With DFT (LDA), we obtain for SbBN2 (P-3m1) an orientationally averaged effective hole mass (harmonic average) of 0.564 m0.

Calculations on AlGa5N6 (P3m1, #156) (under biaxial strain of +2.4% in the (0001) plane) with DFT-PBEsol yield a lattice parameter a of 3.246 Å, a c lattice constant of 15.28 Å, a mass density of 5.474 g/cm³, a mean NN distance of 1.950 Å, a shortest N–neighbor distance in the first coordination shell of 1.900 Å and a distance from N to its farthest first-shell neighbor of 1.972 Å.

With r2SCAN+SOC, we obtain for A7 antimony (pressure: 1 GPa) (remark: doubtful) a density of states N(E) averaged over approximately EF ± 0.2 eV of 0.077 states/eV per atom.

With DFT-PBEsol, we obtain for orthorhombic lanthanum dititanate (Cmc21, #36) (under biaxial strain of -1% in the (010) plane) a calculated electronic band gap of 2.78 eV. In experiments on unstrained La2Ti2O7 (monoclinic perovskite, P21), the band gap is 3.8 eV.

Calculations on ordered In0.75Ga0.25As (R3m, #160) with DFT-r2SCAN (remark: doubtful: it includes the strain energy of another functional's geometry) yield a formation enthalpy of -0.38 eV/atom.

With DFT (LDA), we obtain for hexagonal rubidium antimonide (P63/mmc, #194) (remark: doubtful: the gap is so narrow that the bands may be crossed or inverted) a calculated minimum vertical band gap of 0.237 eV. In experiments on Rb3Sb (β, Fm-3m), the band gap is 1.0 eV.

Calculations on Zr4Hf2CB5 (P3m1, #156) with SevenNet-0 (machine-learned potential) yield a formation enthalpy of -0.47 eV/atom.

With DFT-r2SCAN, we obtain for ordered AlP0.5Sb0.5 (P3m1, #156) a lattice parameter a of 4.102 Å, a c lattice constant of 6.787 Å, a mass density of 3.471 g/cm³, a mean NN distance of 2.456 Å, a shortest Sb–neighbor distance in the first coordination shell of 2.591 Å and a distance from Sb to its farthest first-shell neighbor of 2.665 Å.

Calculations on Ni3LaBa2O7 (Pmmm, #47) with DFT-PBE yield an average volume per atom of 13.8 A^3/atom.

Calculations on cubic perovskite CsCaCl3 (Pm-3m) with DFT-PBE yield a bulk modulus B0 of 24 GPa. Experimentally, it has a bulk modulus of 25.3 GPa (cubic perovskite, 290 K, high-pressure neutron powder diffraction).

Calculations on ordered W0.75Mo0.25S0.5Se1.5 (P3m1, #156) (under biaxial strain of -1.6% in the (0001) plane) with PBE+D3(BJ) yield an ε⊥ (normal to the (0001) plane) of 0.604 %.

With DFT-HSE06, we obtain for TiCoF6 (Fm-3m, #225) (remark: not the ground state; doubtful: the cell's symmetry or starting geometry may have kept it from a lower structure) a calculated electronic band gap of 0.00 eV.

With r2SCAN+rVV10, we obtain for ordered In0.2Al0.8Sb (R3m, #160) (pressure: 1 GPa) an average volume per atom of 29.8 A^3/atom.

Calculations on Ge2BiSbTe5 (P1, #1) (P1 chemical order, 67% hetero-pairs) with PBEsol+SOC (remark: doubtful: it includes the strain energy of another functional's geometry) yield a formation enthalpy of -0.08 eV/atom.

With DFT-PBE, we obtain for VTaSe5 (Pmn21, #31) (remark: doubtful) an orientationally averaged effective hole mass (harmonic average) of 0.743 m0.

Calculations on GeSi2O6 (C222) (+1.6% biaxial strain in the (010) plane) with PBE+D3(BJ) yield a strain-induced change in total energy of 3.824 meV/atom and a half-trace of the in-plane stress tensor (compression negative) of 2.747 GPa.

Calculations on ordered AlP0.25As0.75 (Cm, #8) (under biaxial strain of -2.25% in the (001) plane) with PBE0@PBE yield a calculated electronic band gap of 2.82 eV.

Calculations on Ta2O5 (I4/mmm) with revPBE (remark: doubtful: it includes the strain energy of another functional's geometry) yield a total-energy difference E − E_Pmmn of 108.1 meV/atom.

With PBE+U, we obtain for Na4VNi3O8 (R-3m) an average volume per atom of 10.5 A^3/atom.

With revPBE, we obtain for Ti3SrBa2O9 (P4/mmm, #123) (remark: doubtful: it includes the strain energy of another functional's geometry) a formation enthalpy of -3.06 eV/atom.

Calculations on NbZrGe2O8 (I-4m2) with DFT-PBEsol yield a mass density of 5.491 g/cm³, a mean NN distance of 1.815 Å, a lattice parameter a of 6.669 Å, a c lattice constant of 6.220 Å and an average distance from the Nb site to its 8 nearest neighbors of 2.160 Å.

With DFT-PBE, we obtain for Bi2Ba2O5 (P21/c, #14) a calculated electronic band gap of 2.12 eV.

With DFT-r2SCAN, we obtain for Hf2Si4C5 (R-3m) (remark: doubtful: it includes the strain energy of another functional's geometry) a formation enthalpy of -0.27 eV/atom.

With DFT-PBE, we obtain for Fe2BiLaO6 (R3, #146) (remark: doubtful) a me* of 3.43 m0.

With DFT-PBEsol, we obtain for CuInSe2 (P-4m2) (at 2 GPa) (remark: doubtful: the k-mesh, or the interpolation on it, may be too coarse) a polycrystalline shear modulus in the Voigt-Reuss-Hill approximation of 20.11 GPa, a polycrystalline Young's modulus (Hill) of 55.25 GPa, a c11 of 108.2 GPa, a c12 of 47.33 GPa, a c13 of 64.47 GPa and a c33 of 88.17 GPa. In experiments on CuInSe2 (I-42d) at ambient pressure, the shear modulus is 21.81 GPa (polycrystal, 295 K, from pulse-echo speeds of sound). In experiments on CuInSe2 (chalcopyrite, I-42d) at ambient pressure, the Young's modulus is 68.8 GPa (ultrasound).

Calculations on Bi2NiFe (Cmmm, #65) (+2.4% strain applied along the [100] axis) with MACE-MPA-0 (machine-learned potential) yield a strain-induced change in total energy of 2.136 meV/atom and a uniaxial tensile stress (negative in compression) of 1.330 GPa.

With DFT-PBEsol, we obtain for KSrFe4As4 (C2/m) a lattice constant b of 3.845 Å, a c lattice constant of 7.666 Å, a mass density of 5.968 g/cm³, a mean NN distance of 2.484 Å and a conventional unit cell angle β of 107.3 degrees.

Calculations on PtNi3Ge4 (Pm) with DFT-PBEsol yield a formation enthalpy of -0.41 eV/atom.

With revPBE, we obtain for nickel arsenide (F-43m, #216) an average volume per atom of 19.1 A^3/atom. In experiments on NiAs (P63/mmc), the volume is 14.07 Å³/atom (diffraction).

With DFT-PBE, we obtain for CrHfN2 (P4/mmm, #123) a bulk modulus B0 of 239 GPa.

With DFT-PBEsol, we obtain for CoAg (Pmmn, #59) (same cell size and shape as AgAl) a density of states N(E) averaged over approximately EF ± 0.2 eV of 1.232 states/eV per atom, an average band velocity magnitude at EF of 2.503 10⁵ m/s, a spin polarization near EF of -75.22 % and a highest spin moment of any atom of 1.845 μB.

Calculations on ScAlN2 (P4/mmm) (+1% biaxial strain in the (110) plane) with GW (G0W0 from PBE) yield a calculated minimum vertical band gap of 1.717 eV.